Simulation summary

PBE+D3(BJ) gives trigonal titanium disulfide (TiS₂) in P3̄m1, #164 (under biaxial strain of +1% in the (0001) plane) a unit cell dimension a of 3.391 Å, a unit-cell parameter c of 5.489 Å, a ρ of 3.402 g/cm^3, a mean nearest-neighbour (NN) spacing of 2.416 Å, a shortest Ti–neighbor distance in the first coordination shell of 2.416 Å and a longest Ti–X distance (X = first-shell neighbor) of 2.416 Å. As measured, unstrained TiS2 (P-3m1) has a density of 3.21 g/cm³ (polycrystal). As measured, unstrained TiS2 (hexagonal layered, P-3m1) has a = 3.408, c = 5.699 Å (powder). PET-OMat-S (machine-learned potential) predicts that InGa3N3As in P3m1 has a bulk elastic modulus of 107 GPa. DFT (PBEsol) gives monoclinic CoV₂Se₄ in C2/m, #12 (-1% uniaxial deformation along [100]) a computed band gap of 0.00 eV. GFN1-xTB (tight binding) gives monoclinic AlB₆N₄P₃ in Cm, #8 a volume per atom of 9.5 Å³ per atom. DFT (PBE) predicts that ScTaO4 in C2/c has a minimum nearest-neighbour distance for Ta of 1.885 Å. hybrid DFT (HSE06) predicts that trigonal Cd₂Bi₂Te₅ in P3̄m1, #164 (fixed Pb₂Bi₂Te₅ cell) has a computed direct gap E_g,dir of 0.181 eV. PBE+D3(BJ) predicts that lithium formate monohydrate (LiCH₃O₃) has an electron effective mass of 3.18 m₀. DFT (PBEsol) gives orthorhombic RuWO₅ in Amm2, #38 an E_f of -1.65 eV/atom. PBE+D3(BJ) predicts that TaSTe in P-6m2 (on the lattice of ReSTe) has a mean nearest-neighbour (NN) spacing of 2.628 Å and a mean distance between the tantalum site and the 6 closest atoms of 2.628 Å. r2SCAN+rVV10 predicts that trigonal ZrPd₄Te₅Se₅ in P3m1, #156 has a computed band gap of 0.00 eV. PET-OMat-S (machine-learned potential) gives cubic Ti₄Pd₇Ge₆ in Im3̄m, #229 an arithmetic mean of the Voigt and Reuss shear moduli of 38.89 GPa, a polycrystalline Young's modulus (Hill) of 106.8 GPa, an elastic stiffness constant C11 of 188.6 GPa, an elastic stiffness constant C12 of 115.0 GPa, an elastic stiffness constant C44 of 40.33 GPa and a ν_VRH of 0.372. GFN1-xTB (tight binding) predicts that hexagonal MoZrSe₄ in P6̄m2, #187 (under biaxial strain of +1% in the (0001) plane) (remark: doubtful: it relaxed to a cell whose proportions differ from the given one's by over 8%) has a volume per atom of 22.3 Å³ per atom. revTPSS predicts that rhombohedral Ba₂BiTaO₆ has a computed band gap of 2.53 eV. Measurements on Ba2BiTaO6 (R-3) find a band gap of 3.2 eV (film, 40 nm, optical absorption). rSCAN predicts that tetragonal scandium oxysulfide (Sc₂O₂S) in I4/mmm, #139 has an electron effective mass of 5.14 m₀. DFT (PBEsol) gives rhombohedral Cd₂Ge₂N₃Br₃ in R3, #146 a volume per atom of 18.0 Å³ per atom. PET-OMat-S (machine-learned potential) gives tetragonal Na₂BaNI in P4/mmm, #123 a lowest optical-branch frequency at the BZ center (negative for an imaginary mode) of 47.27 cm⁻¹. DFT (PBE) predicts that trigonal WSiC₂ in P3m1, #156 (under biaxial strain of -1.2% in the (101̄0) plane) has a unit-cell parameter c of 11.02 Å, a ρ of 8.492 g/cm^3, a mean nearest-neighbour (NN) spacing of 1.933 Å, a shortest W–neighbor distance in the first coordination shell of 1.999 Å, a longest W–X distance (X = first-shell neighbor) of 2.103 Å and an ε_⊥ (normal to the (101̄0) plane) of 0.873 %. DFT (r2SCAN) predicts that tetragonal Li₄Ag₂CoO₄ in P4₂/nmc, #137 has a magnetic moment of 0.27 μB per atom. PET-OMat-S (machine-learned potential) predicts that hexagonal InB₂N₃ in P6₃/mmc, #194 (remark: doubtful: it includes the strain energy of another functional's geometry) has an E_f of 1.03 eV/atom. DFT (PBEsol) predicts that Te3MoO12 in Im-3m has an electron effective mass of 0.31 m₀. AM05 predicts that cubic ordered Sn₀.₁₂₅Si₀.₈₇₅ in P4̄3m, #215 (under biaxial strain of -0.5% in the (001) plane) has a volume per atom of 21.5 Å³ per atom. PBE+U predicts that monoclinic Pb₂VReO₆ in C2/m, #12 has a unit cell dimension a of 9.824 Å, a b of 5.700 Å, a unit-cell parameter c of 5.752 Å and a conventional unit-cell parameter β of 125.5 deg. DFT (PBE) predicts that rhombohedral In₄Au₃P₇ in R3m, #160 has a ρ of 6.215 g/cm^3, a mean nearest-neighbour (NN) spacing of 2.484 Å, a unit cell dimension a of 4.116 Å, a unit-cell parameter c of 69.21 Å and a mean distance between the gold site and the 4 closest atoms of 2.445 Å. DFT (PBEsol) gives NaLaS2 in R-3m an E_f of -1.86 eV/atom.